First-principles data

B1WC predicts that a S dopant on an I site in calcium iodide (R-3m) (substituted fraction x = 1/24) (remark: doubtful: differences from other cells or methods may come from unequal k-meshes, smearings or other settings) has a highest spin moment of any atom of 0.465 Bohr magnetons.
GGA-PBEsol gives a SrAu2SnS4(100) slab (I222) (thickness t = 9.7 Å) a valence band maximum below the vacuum level of 5.44 eV.
HSE12 gives a Rb2ZrCl4Br2(101) slab (I4/m) (thickness t = 6.0 Å) a calculated E_gap of 5.08 eV. In experiments on bulk Rb2ZrCl4Br2 (alloy, Fm-3m), the optical gap is 3.78 eV (optical band gap).
GGA-PBEsol gives WNbCo3Al3 (P4mm) a length of lattice vector a of 3.712 Å, a lattice constant c of 7.775 Å, a calculated density of 8.286 g cm⁻³, a mean nearest-neighbour (NN) spacing of 2.524 Å and an average distance between W and its 4 nearest neighbours of 2.418 Å.